Within HSE06, AgTe (C2/m, no. 12) is found to have a computed band gap with spin-orbit coupling of 0.00 eV. As measured, AgTe (orthorhombic, Pnma) has a band gap of 0.73 eV.

Ca2Au3Al4Si (P-4m2, no. 115) was studied in r²SCAN, where its computed band gap with spin-orbit coupling equals 0.00 eV.

Zr3NiIr2Zn2Al (Amm2, no. 38) was studied in r²SCAN, where its computed band gap with spin-orbit coupling equals 0.00 eV.

Within r²SCAN, Mg2RhAu (P4/mmm, no. 123) is found to have a computed band gap with spin-orbit coupling of 0.00 eV.

Within r²SCAN, NbFeRuPt (Pmmm) is found to have a computed band gap with spin-orbit coupling of 0.00 eV.

BaAg4Sn6 (P-6m2, no. 187) was studied in r²SCAN, where its computed band gap with spin-orbit coupling equals 0.00 eV.

Within r²SCAN, Ta2Cr3Ga (R-3m, no. 166) is found to have a computed band gap with spin-orbit coupling of 0.00 eV.

LaPtGe (P-6m2) was studied in r²SCAN, where its computed band gap with spin-orbit coupling equals 0.00 eV. When LaPtGe (I41md) is measured, the band gap is 0 eV (a metal, no gap).

Sc2W3Ge4 (P2_1/c, no. 14) was studied in r²SCAN, where its computed band gap with spin-orbit coupling equals 0.00 eV.

Within r²SCAN, Au3InBi (P21/m) is found to have a computed band gap with spin-orbit coupling of 0.00 eV.

Within r²SCAN, VPd4Pt3 (Pmmn, no. 59) is found to have a computed band gap with spin-orbit coupling of 0.00 eV.

La4AgAu (P4/mcc, no. 124) was studied in r²SCAN, where its computed band gap with spin-orbit coupling equals 0.00 eV.

Within r²SCAN, Sc3Rh4Bi (R-3m) is found to have a computed band gap with spin-orbit coupling of 0.00 eV.

Ag2AuZn5 (I4/mmm) was studied in r²SCAN, where its computed band gap with spin-orbit coupling equals 0.00 eV.

LuIrGe (Pnma) was studied in r²SCAN, where its computed band gap with spin-orbit coupling equals 0.00 eV.

BaIrIn2 (Cmcm, no. 63) was studied in r²SCAN, where its computed band gap with spin-orbit coupling equals 0.00 eV.